Calculated properties

* CaH₂GeO₄ (I-42d): WC (remark: doubtful: it includes the strain energy of another functional's geometry) formation enthalpy -1.94 eV per atom
* spinel MnFe₂O₄: DFT (PBE) (remark: not the ground state; doubtful) magnetic moment 1.64 μB per atom; vs experiment: saturation moment per atom 0.714 μB (extrapolated to 0 K)
* (100)-oriented LiFeP surface (P4/nmm), film thickness 7.3 Å: rSCAN (remark: doubtful) mean density of states in a window of roughly ±0.2 eV centred on E_F 0.661 states/eV per atom
* Na₄Li₂MnBrCl₇ (Pmm2), large pair separation: DFT (r2SCAN) (remark: doubtful: it includes the strain energy of another functional's geometry) defect pairing energy (negative when pairing is favourable) 0.013 eV
* (010)-oriented MnFe₃ surface (C2/m), film thickness 6.0 Å: DFT-LDA (remark: doubtful) average nearest-neighbour interatomic distance 2.273 Å, film thickness t from the outermost nuclear positions 4.524 Å, minimum interatomic distance 2.241 Å
* Y₂CSe (R-3m): DFT (PBEsol) theoretical electronic band gap 0.00 eV
* MoVS₄ (P-6m2), chromium atom occupying a vanadium lattice site (Cr_V), 1/4 substitution: PBE+D3(BJ) cell length a 3.132 Å, lattice constant c 11.77 Å, mean distance between the dopant and its 6 nearest neighbours 2.309 Å, ΔV/V (per-atom volumes) -1.080 %
* Al₄As₃Sb (Amm2): SCAN formation enthalpy -0.47 eV per atom
* CdMg3Se2Te2 (Cmm2): DFT (PBE) K_0 39 GPa
* In₄GaP₅ (R3m): DFT (r2SCAN) effective mass of electrons 0.08 mₑ
* MgZn4O5 (C2/m), (100) surface, 8.7 Å film: HSEsol theoretical lowest direct bandgap 0.842 eV; vs experiment: Zn0.8Mg0.2O (alloy, Fm-3m): smallest direct gap 4.73 eV (film, abstract says band gap)
* (11-20)-oriented NaMoO₂ surface (R-3m), film thickness 7.1 Å: DFT (r2SCAN) (remark: doubtful: it includes the strain energy of another functional's geometry) specific surface energy 1.27 J/m^2
* (11-20)-oriented Ga₃PAsSb surface (P3m1), film thickness 8.1 Å: hybrid DFT (HSE06) valence band maximum below the vacuum level 5.28 eV
* (100)-oriented In₅N₂P₃ surface (Imm2), film thickness 3.9 Å: DFT (PBE) theoretical electronic band gap 1.57 eV
* MoNi, (110)-oriented film, ≈11-Å-thick layer, film plane {100} in the underlying cubic frame: DFT (PBEsol) theoretical electronic band gap 0.00 eV
* (110)-oriented thortveitite-type Mg₂As₂O₇ surface (C2/m), film thickness 10.4 Å: MACE-MPA-0 (machine-learned potential) (remark: doubtful: the cells may differ in a second way, such as a distortion that only some of them made, so their differences needn't come from the stated change) specific surface energy 0.45 J/m^2